Simulation summary

formula; symmetry; case; functional; remark; result; experimental value
Al4P3Sb; Cm; -; DFT (PBE); -; highest zone-centre vibration of the computed cell 423.1 cm⁻¹; -
Fe2P-type Pt2Ge; P-62m; -; DFT (PBE); doubtful: it includes the strain energy of another functional's geometry; formation energy -0.3 eV per atom; -
CrHf2CN2; P3m1; -; rSCAN; -; "density of states within about 0.4 eV of the Fermi level 0.160 states/eV per atom; spin polarisation near the Fermi level -54.96 %; largest spin moment on one atom 2.341 μB"; -
NbBiCs4Br12; No. 166; -; MACE-MPA-0 (machine-learned potential); -; volume 42 Å³ per atom; -
Cu3BeO4; No. 156; N_O (site 1 of 4), 25% N-doped; DFT (PBE); -; density of states within about 0.4 eV of the Fermi level 0.598 states/eV per atom; -
ordered Ga0.5Al0.5P; -; (11-20) surface slab, ~8 Å thick ({110} of the parent cubic lattice), outermost P replaced by N; HSE06@PBE; -; theoretical smallest direct gap 0.997 eV; -
AlGa2P2As; No. 156; Te_As, 1 in every 4 substituted; DFT (PBEsol); -; "lattice constant a 3.942 Å; lattice constant c 9.638 Å; mean distance from the doped site to its 4 nearest neighbours 2.656 Å; change in volume per atom 2.852 %"; -
(010) BiAgO2 surface; No. 12; 5.3 Å thin film; DFT (PBEsol); -; surface energy 0.5 J/m²; -
(11-20) wurtzite indium mononitride surface; No. 186; 5.4 Å thin film; DFT (PBE); -; electron affinity 4.8 eV; InN (P63mc): electron affinity = 5.8 eV (approximate)
ordered InTe0.5Se0.5; -; isolated sheet; DFT (PBEsol); doubtful; ionization energy 5.6 eV; -
Ti2Sn2AsSe7; P3m1; far pair; DFT-LDA; -; theoretical gap between filled and empty levels 0.000 eV; -
AgMg2; No. 139; -; PBE+D2; -; "density of states within about 0.2 eV of the Fermi level 0.264 states/eV per atom; mean Fermi velocity 11.79 10⁵ m/s"; -
LaNbO4; I41/a; (001) surface, 11.7 Å film; DFT (PBE); -; surface energy 0.6 J/m²; -
MoFeAs2; No. 31; W_Mo, 25% W-doped; r2SCAN meta-GGA; -; "density of states within about 0.4 eV of the Fermi level 0.517 states/eV per atom; spin polarisation near the Fermi level -29.59 %; net spin moment of the cell 8.999 μB; largest spin moment on one atom 2.439 μB"; -
NbWTi2O8; Pm; neutral O vacancy (site 4 of 8), 24-atom cell; r2SCAN meta-GGA; -; density of states within about 0.4 eV of the Fermi level 0.322 states/eV per atom; -
YC6; No. 194; v_C^{×}, 42 atoms per supercell; r2SCAN meta-GGA; -; density of states within about 0.4 eV of the Fermi level 0.201 states/eV per atom; -
AlGaIn3P4As; No. 8; -; PET-OMat-S+D3(BJ) (machine-learned potential); -; bulk modulus 69 GPa; -
HfZr3C4; Pm-3m; V substituting for Zr, 1 in 12; DFT (PBEsol); -; density of states within about 0.4 eV of the Fermi level 0.194 states/eV per atom; -
ScLuSi2O7; No. 5; v_O^{×} (site 2 of 4), 33-atom supercell, referenced to the pure elements; DFT (PBEsol); -; formation energy 6.1 eV; -
ordered SnS1.5Se0.5; No. 156; As_S (site 3 of 3), 1 in every 12 substituted; PBE+D3; doubtful: it includes the strain energy of another functional's geometry; substitution energy 1.6 eV; -
InGaTe5; I-4; -; PET-MAD-S 1.6 (machine-learned potential); -; "shear modulus (Hill average) 14.30 GPa; Young's modulus (Hill average) 33.71 GPa; highest zone-centre vibration of the computed cell 212.4 cm⁻¹; energy of mixing from Ga2Te5 and In2Te5 in the I4/m structure 3.889 meV/atom; Poisson's ratio (Hill average) 0.178; longitudinal speed of sound in a polycrystal 2.533 km/s"; -
(100) Al4N3F3 surface; No. 5; 4.1 Å thin film; HSE06@PBE; -; theoretical smallest direct gap 1.738 eV; -
Cu2ScGaO4; P-3m1; Cd substituting for Cu, 12.5% Cd; PBE0; doubtful; "net spin moment of the cell 0.500 μB; largest spin moment on one atom 0.117 μB"; -
(11-20) Ga5P2As2Sb surface; No. 160; 6.1 Å thin film; DFT (PBE); -; theoretical band gap 0.4 eV; -
(110) fluorite-type barium dichloride surface; -; 12.9 Å thin film; r2SCAN meta-GGA; -; ionization energy 6.4 eV; -
Nb2AgLiN3F3; No. 5; -; DFT (PBE); -; volume 13 Å³ per atom; -
Pt4SSe4Te3; Pm; -; DFT-LDA; -; density of states within about 0.4 eV of the Fermi level 0.513 states/eV per atom; -
Mo4S3Te2Se3; No. 6; -; PET-OMat-S (machine-learned potential); doubtful: it includes the strain energy of another functional's geometry; formation energy -0.6 eV per atom; -
(010) ordered Hf0.5Ti0.5Si surface; No. 26; 5.1 Å thin film; DFT (PBEsol); -; "mean distance to the nearest neighbour 2.499 Å; distance between the film's outermost nuclei 4.263 Å; shortest distance between two atoms 2.380 Å"; -
ordered NiGe0.25Si0.75; No. 6; Co_Si (site 1 of 3), 1 in every 12 substituted; DFT-LDA; -; "density of states within about 0.4 eV of the Fermi level 0.416 states/eV per atom; spin polarisation near the Fermi level -26.70 %; net spin moment of the cell 1.776 μB; largest spin moment on one atom 1.527 μB"; -
FeNiB2; Amm2; (010) surface, 8.7 Å film; DFT (PBE); -; "density of states within about 0.2 eV of the Fermi level 0.532 states/eV per atom; spin polarisation near the Fermi level -15.57 %; largest spin moment on one atom 2.037 μB"; -
potassium hexafluorobismuthate(V) (KBiF6); No. 132; -; DFT-LDA; doubtful: it relaxed to a cell whose proportions differ from the given one's by over 8%; volume 16 Å³ per atom; KBiF6 (P-4c2): volume = 17.33 Å³/atom (diffraction)